compound	space group	case	theory	remark	result	observed
LiCrS$_2$	C2/m, monoclinic	-1.6% (001) biaxial strain	HSE06 hybrid DFT	-	calculated band gap 2.0 eV	-
HfMoCN	P3m1, trigonal	-	r2SCAN meta-GGA	-	volume 12 Å³/atom	-
Ge$_2$SSe	P2$_1$/m, monoclinic	uniaxial strain ε = -0.8% along [100]	HSE06@PBE	-	calculated band gap 1.4 eV	unstrained Ge2SSe (alloy, Pnma): band gap 1.28 eV (optical absorption)
PbWO5	Pm	-	r2SCAN meta-GGA	-	mean distance from the Pb site to its 6 nearest neighbours 2.201 Å	-
NbTaTi$_2$Si$_4$	Pmm2, orthorhombic	-	r2SCAN meta-GGA	-	density of states within about 0.2 eV of the Fermi level 0.468 states/eV per atom	-
In$_2$GaAlS$_6$	P$\bar{6}$m2, hexagonal	-	r2SCAN meta-GGA	-	formation energy -0.8 eV/atom	-
lithiophilite (LiMnPO$_4$)	-	uniaxial strain ε = +3% along [001]	PBEsol+U	not the ground state	mean electron effective mass 0.47 m_e	-
LaAlO$_3$	I4/mcm, tetragonal	under 2 GPa	PET-OMAD-S (machine-learned potential)	-	enthalpy relative to the Imma structure 0.450 meV/atom	-
CdZnSn4O10	Amm2	-2% biaxial strain in the (010) plane	DFT-LDA	-	calculated band gap 0.8 eV	-
Ge$_2$N$_2$O	Imm2, orthorhombic	uniaxial strain ε = -3% along [010]	GLLB-SC	-	hole mass (harmonic mean over directions) 1.537 m_e	-
SnSiGe$_2$	I$\bar{4}$2d, tetragonal	-3% (001) biaxial strain	DFT (PBE)	-	volume 25 Å³/atom	-
ZrRuN$_2$	R$\bar{3}$m, rhombohedral	-	PET-OMAD-S (machine-learned potential)	-	formation energy -0.9 eV/atom	-
HfMoSi	Pnma, orthorhombic	sheared by +6.75% between the [010] and [001] axes	LAK	-	density of states within about 0.4 eV of the Fermi level 0.375 states/eV per atom	-
Mg3CdZn4O8	Pm	-	SevenNet-0+D3(BJ) (machine-learned potential)	-	formation energy -1.9 eV/atom	-
BiGaSe$_2$Te	P3m1, trigonal	-	rev-vdW-DF2	-	formation energy -0.3 eV/atom	-
MgCdTi2O6	R3	-	DFT (PBE)	-	hole mass (harmonic mean over directions) 1.520 m_e	-
In2AlSb2As	P3m1	-	SevenNet-0 (machine-learned potential)	-	formation energy -0.2 eV/atom	-
LuRuB	P$\bar{6}$2m, hexagonal	+1% (0001) biaxial strain	DFT (PBEsol)	doubtful	density of states within about 0.2 eV of the Fermi level 0.768 states/eV per atom; energy relative to the unstrained cell 2.287 meV/atom	-
open-framework Si (Si24)	Cmcm	-	PET-MAD-S 1.6 (machine-learned potential)	-	bulk modulus 78 GPa	bulk modulus 91 GPa (powder, synchrotron X-ray diffraction in a diamond anvil cell)
ScInAl$_2$O$_6$	R3, rhombohedral	-	DFT (PBEsol)	-	static dielectric constant 14	-
Ta$_2$NbAl$_9$	Fmmm, orthorhombic	uniaxial strain ε = +0.8% along [001]	DFT (PBEsol)	-	density of states within about 0.4 eV of the Fermi level 0.185 states/eV per atom; energy relative to the unstrained cell 0.945 meV/atom; uniaxial stress, positive in tension 2.348 GPa	-
MgZn2O3	I-4m2	-0.5% biaxial strain in the (100) plane	DFT (PBEsol)	-	energy relative to the unstrained cell 0.465 meV/atom; mean in-plane stress, positive in tension -1.067 GPa	-
Ta3Mo2VC6	Pm	-	r2SCAN meta-GGA	-	density of states within about 0.4 eV of the Fermi level 0.429 states/eV per atom	-
In$_2$AlSb$_3$	P3m1, trigonal	-	PET-MAD-S 1.6+D3(BJ) (machine-learned potential)	-	volume 33 Å³/atom	-
SnZrO3	Pm-3m	at 5 GPa	DFT (PBEsol)	-	lowest optical phonon at the zone centre (negative if imaginary) -196.9 cm⁻¹	-
TaNb$_3$C$_2$N$_2$	Pmm2, orthorhombic	(001) in-plane biaxial strain of +1.5%, no out-of-plane cell relaxation	WC	-	density of states within about 0.2 eV of the Fermi level 0.577 states/eV per atom	-
HgPbO$_3$	R32, rhombohedral	-2% (0001) biaxial strain	DFT (PBEsol)	-	energy relative to the unstrained cell 7.920 meV/atom; mean in-plane stress, positive in tension -4.209 GPa	-
CoGaAl	F$\bar{4}$3m, cubic	-	r2SCAN meta-GGA	-	bulk modulus 131 GPa	-
SnSSe	P-3m1	+1.5% biaxial strain in the (0001) plane, other dimensions held	r2SCAN+rVV10	-	hole mass (harmonic mean over directions) 0.671 m_e	-
InLi$_7$O$_4$	C2/m, monoclinic	-	SevenNet-0 (machine-learned potential)	-	volume 13 Å³/atom	-
Mg2PbAsBr3	P4/mmm, #123	cell parameters taken from Mg2PbPBr3	DFT-LDA	-	mean distance to the nearest neighbour 2.806 Å; mean distance from the As site to its 6 nearest neighbours 2.811 Å	-
CuZnTlSb$_2$	Pmmm, orthorhombic	-	PET-MAD-S 1.6 (machine-learned potential)	without LO-TO splitting	highest zone-center phonon frequency 244 cm-1	-